Calculated properties

- Ta2VN3 (P-6): LDA ΔE_f -1.47 eV atom⁻¹
- CsAgF3 (I4/mcm): r2SCAN near-Fermi-level density of states (DOS, window half-width ≈ 0.2 eV) 0.227 states/eV per atom
- WMo3S6Te2 (Imm2), +3% biaxial strain parallel to (010): r²SCAN+D3(BJ) ΔE vs. the undeformed cell 25.51 meV atom⁻¹, average in-plane normal stress (+ tensile, − compressive) 6.641 GPa
- TaMo3C4 (Cmmm): vdW-DF-cx near-Fermi-level density of states (DOS, window half-width ≈ 0.2 eV) 0.553 states/eV per atom
- ordered Ta0.25Nb0.75 (Fm-3m): MACE-MPA-0 (machine-learned potential) elastic stiffness coefficient c11 229.3 GPa, elastic stiffness coefficient c12 133.2 GPa, elastic stiffness coefficient c44 -3.99 GPa
- PbSi3C3Sn (P3m1): r²SCAN+rVV10 near-Fermi-level density of states (DOS, window half-width ≈ 0.2 eV) 0.214 states/eV per atom
- ordered Hf0.75Ti0.25N (Pm-3m), uniaxial [111] strain of +1.2%: PBEsol mean atomic volume 11.0 Å^3/atom
- Ba2InPO6 (P4/mmm): HSEsol theoretical band gap 1.42 eV
- ordered SnS1.5Se0.5 (P3m1), under an applied pressure of 1 GPa: PBE0@PBE theoretical band gap 1.94 eV
- zinc-blende Si0.5Ge0.5 (F-43m), +0.5% biaxial strain parallel to (001): GFN1-xTB (tight binding) (remark: without LO-TO splitting) ω_max(Γ) 329 cm-1 [expt.: Si0.5Ge0.5 (diamond-type random alloy, Fd-3m): highest zone-centre phonon 490 cm⁻¹ (film, 300 K, Raman scattering)]
- BiRuO3 (R3c): LDA near-Fermi-level density of states (DOS, window half-width ≈ 0.2 eV) 0.620 states/eV per atom
- MoSSe (P-6m2), -2.4% uniaxial strain along [1-100]: HSE06@PBE theoretical direct band gap 1.483 eV